Computed values

Heusler GaMn2V | RPBE | net magnetization 0.50 μB/atom; vs measured: saturation moment per atom 0.47 μB (polycrystal, 5 K, magnetometry)
B2CNi2Y (space group I4/mmm) | GGA-PBE | bulk modulus K 183 GPa; vs measured: bulk modulus 180 GPa (body-centred tetragonal borocarbide, single crystal, resonant ultrasound spectroscopy)
monoclinic O4WZn | optB86b-vdW | atomic volume 11.1 Å³ per atom; vs measured: volume 11.03 Å³/atom (diffraction)
cubic Rb2S | B3LYP | theoretical direct gap Eg^dir 3.46 eV
B20Eu9MgO41S2 (space group P6_3/m) | r²SCAN+rVV10 | unit cell dimension a 8.241 Å | c-axis length 24.933 Å
NdPt2 (space group Fd-3m) | RPBE | formation energy from the elements -1.02 eV atom⁻¹; vs measured: formation enthalpy -293.8 kJ/mol, or -1.015 eV/atom (powder, direct synthesis calorimetry)
green phase BaCuO5Tm2 | r²SCAN+U (remark: 4f moments left out) | spin moment of copper 0.65 μ_B
CaGa2O4 (space group Pna2_1) | B3LYP | atomic volume 13.5 Å³ per atom; vs measured: volume 12.69 Å³/atom (diffraction)
Au2K2S4Sn (space group P-1) | r²SCAN+rVV10, corrected for spin-orbit coupling | theoretical band gap 1.94 eV; vs measured: band gap 2.78 eV
rutile-type F2Fe | rev-vdW-DF2 (remark: in its own antiferromagnetic order) | net magnetization 0.00 μB/atom; vs measured: F2Fe (amorphous): saturation moment per atom 1.3 μB (film, approximate; saturated at high field, below 21 K, magnetization)
B3Ca4LaO10 (space group Cm) | HSEsol | unit cell dimension a 8.089 Å | unit-cell edge length b 15.910 Å | c-axis length 3.601 Å | lattice parameter β 101.43 °; vs measured: a = 8.168, b = 16.081, c = 3.63 Å (X-ray diffraction, on the paper's own axes)
Cd2SiO4 (space group Fddd) | MS2, Reuss's bound, as under hydrostatic pressure | bulk modulus K 120 GPa; vs measured: bulk modulus 119.2 GPa (single crystal, 298 K, single-crystal X-ray diffraction in a diamond-anvil cell to 9.51 GPa)
Al5Co2 (space group P6_3/mmc) | optB88-vdW | unit cell dimension a 7.671 Å | c-axis length 7.574 Å; vs measured: a = 7.656, c = 7.593 Å (D8_11)
beta-LiAl (space group Fd-3m) | LAK | atomic volume 15.8 Å³ per atom
FeGe3K2Se8 (space group P2_1) | revPBE (remark: it relaxed far from the starting structure) | formation energy from the elements -0.54 eV atom⁻¹
LiMgVO4 (space group Cmcm) | PBE0 | theoretical direct gap Eg^dir 6.17 eV; vs measured: band gap 3.43 eV (powder, UV-Vis diffuse reflectance)
ErSi (space group Cmcm) | PET-OMat (a learned potential that was trained on PBE), at its own relaxed structure and not DFT's | atomic volume 21.0 Å³ per atom; vs measured: volume 20.49 Å³/atom (diffraction)
Mn3S12Sb4Sm2 (space group C2/m) | vdW-DF3-opt2 (remark: 4f levels left out) | theoretical direct gap Eg^dir 0.84 eV; vs measured: optical gap 1.5 eV
chalcopyrite CuInTe2 | PBE0 | stiffness matrix element C33 65.7 GPa | stiffness matrix element C44 29.7 GPa | stiffness matrix element C66 29.8 GPa
α-La2S3 | PBE0 | theoretical direct gap Eg^dir 2.43 eV; vs measured: La2S3 (γ, Th3P4-defect structure, I-43d): optical gap 2.8 eV
AgK2S4V (space group Fddd) | GGA-PBEsol | atomic volume 25.2 Å³ per atom; vs measured: volume 26.18 Å³/atom (diffraction)
monoclinic CrS | r²SCAN | unit cell dimension a 3.812 Å | unit-cell edge length b 5.896 Å | c-axis length 6.064 Å | lattice parameter β 100.96 °
α-BeCl2 (space group Ibam) | r²SCAN | atomic volume 23.7 Å³ per atom; vs measured: volume 22.58 Å³/atom (diffraction)
3C-SiC (space group F-43m) | HSE06 (remark: without LO-TO splitting) | highest optical phonon frequency at Γ 810 cm^-1; vs measured: highest zone-centre phonon 797.5 cm⁻¹ (3C (zinc blende), 292 K, FTIR reflectance)